First-principles data

When BaZn2As2 (tetragonal ThCr2Si2-type (beta), I4/mmm) is measured, the band gap is 0.23 eV (ceramic, four-probe dc conductivity).
Q: What does HSE06 give for orthorhombic BaZn2As2?
A: The computed electronic band gap is 0.78 eV.

Q: What does r2SCAN give for RaSrO2 (R-3m)?
A: The density ρ is 7.11 g cm⁻³, the energy relative to the most stable decomposition products is 49 meV/atom and the cohesive energy of the solid is 4.94 eV/atom.

Q: What does HSE (33% exact exchange) with Kumagai-Oba correction give for AlSb containing 10^17.55 Zn atoms/cm³, grown at 400 °C and anion richness 0.3 (0 = anion-poor, 1 = anion-rich)?
A: The acceptor transition level relative to the VBM is 0.0337 eV.

Q: What does r2SCAN give for Re2SiB (Cmcm)?
A: The magnetic moment is 0.00 μB/atom.

Task: estimate the DD-r2SCANH result for Li2CaO2 (Pnma).
Answer: DD-r²SCANH Eg(min. direct) − Eg(fundamental) 0.00 eV

Q: What does a learned potential, on slabs that it relaxed and DFT didn't give for K2MgF4 (I4/mmm)?
A: The weighted surface energy ⟨γ⟩ from the Wulff construction (slabs optimised with an ML potential, not with DFT) is 0.40 J/m2, the percentage area of the dominant form in the equilibrium habit, from slabs optimised with a machine-learned interatomic potential and not DFT is 51 %, the flatness of the Wulff construction from slabs optimized with a machine-learned interatomic potential and not with DFT is 1.89, the elongation of the Wulff construction from slabs optimized with a machine learning interatomic potential but not with DFT is 1 and the Wulff shape sphericity (MLIP-relaxed slabs, no DFT relaxation) is 0.80.

Task: estimate the r2SCAN+rVV10 result for IrAsSe (P213).
Answer: enthalpy of formation -0.62 eV/atom

Task: estimate the r2SCAN result for Ti3Hg2C2 (R-3m).
Answer: volume per atom 14.4 A^3/atom

Task: estimate the r2SCAN result for face-centered cubic protactinium.
Answer: enthalpy of formation 0.03 eV/atom

Task: estimate the PBEsol Born-Oppenheimer dynamics with relativistic knock-on kinematics result for a recoiling cadmium atom in +1%-strained GaP.
Answer: knock-on threshold electron energy 273 keV

Q: What does r2SCAN give for RbBaScSi2O7 (P21/m)?
A: The volume per atom is 14.1 A^3/atom.

Q: What does HSE06 give for Tl2AlBO4 (R3)?
A: The computed direct gap Eg^dir is 4.11 eV, the density ρ is 8.20 g cm⁻³ and the energy relative to the most stable decomposition products is 152 meV/atom.

In the lab, Co2VSn (Fm-3m) shows a saturation moment per atom of 0.302 μB (L2_1 Heusler).
Task: estimate the r2SCAN result for Co2VSn (Fm-3m).
Answer: maximum atomic magnetic moment μ_max 1.20 μ_B, net magnetization 0.66 T, Fermi-level spin polarization magnitude 100 % and energy of the lowest non-ferromagnetic order relative to the ferromagnetic state 82 meV per magnetic atom

Q: What does r2SCAN give for interstitial H in Zr2Pt2GaSb (I-42d)?
A: The binding energy for single-H insertion is -1.20 eV, the relaxation volume Ω_rel of an interstitial hydrogen atom is 2.0 Å3 and the change in the cell's net magnetic moment due to a single hydrogen interstitial is 0.00 μ_B.

In experiments on CaO (Fm-3m), the electronic permittivity is 3.33 (rocksalt).
Task: estimate the r2SCAN result for lime (calcium oxide).
Answer: r2SCAN-calculated ε_inf 3.53

Task: estimate the r2SCAN result for ZrIrGe (Pnma).
Answer: volume per atom 16.8 A^3/atom